1. SrP2 (P21/c): DFT-r2SCAN calculated smallest valence-to-conduction band gap at the same k-point 1.284 eV [lab value: smallest direct gap = 1.5 eV (UV-vis spectroscopy)]
2. MnAlF5 (Cmcm), Si_{Al} center, 1 out of 6: DFT-HSE06 (remark: doubtful: the moment doesn't fit the electron count, so bands are partly filled on this k-mesh) calculated widest gap in the density of states around E_F 5.319 eV, calculated energy of the lowest unoccupied state relative to the highest occupied state 0.000 eV, net μ_spin per cell 29.5 μ_B, highest spin magnetic moment among all atomic sites 4.614 μ_B